crystal; space group; case; functional; remark; result; measured
Li2MnO2F; Cc, monoclinic; biaxially strained by +1% in the (001) plane; PBEsol; -; "maximum site-projected spin moment 3.608 μ_B; energy relative to the unstrained structure 0.838 meV/atom; mean in-plane stress (negative in compression) 2.065 GPa"; -
HgZn2S2Se; Imm2; -; HSE06@PBE; -; calculated minimum direct band gap 1.536 eV; -
I-AuBr; I4_1/amd, tetragonal; -; r²SCAN+D3(BJ); doubtful: it includes the strain energy of another functional's geometry; E_f -0.23 eV per atom; AuBr (phase not stated): formation enthalpy -14 kJ/mol (298 K)
CrGeTe3; -; free-standing 2D crystal, biaxially strained in plane by +2.4%; r2SCAN; -; E_vac − E_CBM 4.57 eV; -
Pb6SSe2Te3; C2/m, monoclinic; biaxially strained by +1.2% in the (001) plane; LDA; -; CBM effective mass 0.11 m₀; -
BaMgC2O6; R-3c, rhombohedral; at 16 GPa; PBE0@PBE; -; calculated energy band gap 6.97 eV; -
ZrMoS4; -; free-standing 2D crystal, biaxially strained in plane by +1.2%; PBE; -; valence band maximum below the vacuum level 6.19 eV; -
BN; Fmm2, orthorhombic; [100] axis strained uniaxially by +1.2%; GFN1-xTB (tight binding); -; mean atomic volume 9.3 Å³ per atom; unstrained BN (F-43m): volume 5.91 Å³/atom (diffraction)
TiF3; -; free-standing 2D crystal, biaxially strained in plane by -1%; PBEsol; -; calculated energy band gap 0.00 eV; -
BiFe2AlO6; R3; -4.5% biaxial strain in the (0001) plane; PBE; -; "maximum site-projected spin moment 3.352 μ_B; energy relative to the unstrained structure 41.71 meV/atom; mean in-plane stress (negative in compression) -12.82 GPa"; -
AgAsS2; R-3m, rhombohedral; -; HSE06@PBE; -; calculated minimum direct band gap 1.730 eV; AgAsS2 (phase not stated): smallest direct gap 2.14 eV (293 K, photoconductivity spectral maximum)
ordered Mo0.375W0.625N; C2/m, monoclinic; +2.4% strain along [001], no Poisson relaxation; TPSS; -; "N(E) within ~0.4 eV of E_F 0.466 states/eV per atom; energy relative to the unstrained structure 14.34 meV/atom; uniaxial normal stress (compression negative) 19.06 GPa"; -